Formula  Space group  System  Theory  Theoretical lowest direct band-gap energy E<sub>dir</sub> [eV]  experiment
SrAl4S7  C2/c  +2% uniaxial strain along [010], other dimensions held  HSE06 hybrid DFT  3.765  -
Na<sub>2</sub>AgSb  Cmcm, No. 63  -  GW (G0W0 from r2SCAN)  1.135  -
Cd<sub>2</sub>SnGeP<sub>4</sub>  I-4, No. 82  (100)-plane biaxial strain: +1.2%  DD-RSH-CAM+SOC  1.278  -
wurtzite CdTe  P6<sub>3</sub>mc, No. 186  shear strain of +1.5% between the [11-20] and [1-100] directions  r2SCAN meta-GGA  1.182  CdTe (wurtzite, P63mc): band gap 1.53 eV (nanostructure, micro-photoluminescence)